crystal & symmetry & case & functional & remark & result & experiment \\
\hline
trigonal W2SnTe4Se2 & #156 & - & OFR2 & - & density of electronic states g(E) within roughly 0.2 eV on either side of the Fermi level 0.160 states/eV per atom & - \\
Mn3N2 & I4/mmm & -1% biaxial strain in the (001) plane & PBEsol & not the ground state & density of electronic states g(E) within roughly 0.2 eV on either side of the Fermi level 0.707 states/eV per atom; spin polarization near the Fermi level -28.92 %; maximum site-projected spin moment 2.728 μB; MAE per atom (> 0 for easy axis) -0.154 meV per atom; magnetocrystalline anisotropy energy per unit volume (positive values favor an easy axis) -2.689 MJ/m³; local orbital moment on the most magnetic species -0.003 μB & unstrained Mn3N2 (I4/mmm): ordered moment 3.4 μB (for Mn, 11 K, neutron powder diffraction) \\
monoclinic FePtNi4 & #12 & sheared by +5.4% between the [001] and [010] axes & PBEsol+DMFT & - & largest screened d-shell local moment in the paramagnetic phase 2.592 μB; largest instantaneous d-shell magnetic moment 2.805 μB & - \\
tetragonal AuScTe2 & #122 & - & PBEsol & - & volume per atom 32.1 Å³/atom & - \\
Nb3Ru4Ag & I4/mmm & - & PBEsol & - & volumetric mass density 10.71 g/cc; average distance from each atom to its closest neighbor 2.650 Å; unit-cell edge length a 4.427 Å; c lattice constant 12.51 Å; average of the 14 shortest interatomic distances from the Ag site 2.902 Å & - \\
tetragonal Pd6NiGa & #123 & - & LDA (VWN) & - & density of electronic states g(E) within roughly 0.2 eV on either side of the Fermi level 1.511 states/eV per atom & - \\
orthorhombic Ag2SiO3 & #19 & biaxially strained by +1.5% in the (001) plane, cell otherwise fixed & r2SCAN & - & mh* (harmonic average over directions) 2.150 m0; E_strain 3.430 meV per atom; average in-plane stress (tensile positive) 2.996 GPa & - \\
rhombohedral Ba3Y4O9 & #146 & - & PBEsol & - & volume per atom 16.7 Å³/atom & - \\
rhombohedral AgNi2IO6 & #146 & ε_biax = -2% in the (0001) plane & HISS & not the ground state & volume per atom 11.2 Å³/atom & - \\
α-cristobalite GeO2 & P41212 & - & DD-r²SCANH & - & calculated direct band gap 7.884 eV & GeO2 (rutile, P42/mnm): band gap 4.68 eV \\
WS2 & - & 2D sheet, -1% in-plane biaxial strain & WC & - & ionization energy 5.62 eV & - \\
tetragonal VSn4 & #121 & - & PBEsol & - & ΔHf -0.01 eV per atom & - \\
tetragonal Cu2CrSe4 & #111 & - & r²SCAN+rVV10 & - & ΔHf -0.28 eV per atom & - \\
orthorhombic K4Au2PBi & #38 & ε = +2% along [100], all other strain components zero & HSE06 & doubtful & mh* (harmonic average over directions) 1.060 m0 & - \\
SiSe2 & C2/c & - & CHGNet 0.3.0+D3(BJ) (machine-learned potential) & - & volume per atom 26.3 Å³/atom & SiSe2 (Ibam): volume 28.25 Å³/atom (diffraction) \\
tetragonal Ti4NbCo5 & #123 & - & PBEsol & - & magnetic moment per atom 0.17 μB/atom & - \\
TiSiO4 & Cmmm & - & PBEsol & doubtful & average high-frequency dielectric constant 5.740; n_avg (long-wavelength limit, mean over directions) 2.396 & - \\
orthorhombic KUCuS3 & #63 & - & r2SCAN & - & magnetic moment per atom 0.33 μB/atom & - \\
tetragonal YNi2B2C & #139 & sheared by +1.5% between the [001] and [100] axes & LDA & - & calculated bandgap energy 0.00 eV & unstrained YNi2B2C (I4/mmm): band gap 0 eV (a metal, no gap) \\
rhombohedral Ti2Co3Ag2 & #160 & - & PBEsol & doubtful: two programs disagree under PBEsol & magnetic moment per atom 0.33 μB/atom & - \\
monoclinic ordered CaAuGa1.5Al0.5 & #8 & uniaxial [100] strain of +3.6% & rVV10 & - & density of electronic states g(E) within roughly 0.2 eV on either side of the Fermi level 0.300 states/eV per atom & - \\
trigonal Sr3Ta2TiO9 & #164 & - & HSE06 & - & K0 191 GPa & - \\
rhombohedral LaCuF6 & #166 & - & SevenNet-0 (machine-learned potential) & - & volume per atom 12.3 Å³/atom & - \\
monoclinic Na6CdSn2 & #12 & - & PBEsol+D3 & - & density of electronic states g(E) within roughly 0.2 eV on either side of the Fermi level 0.146 states/eV per atom & - \\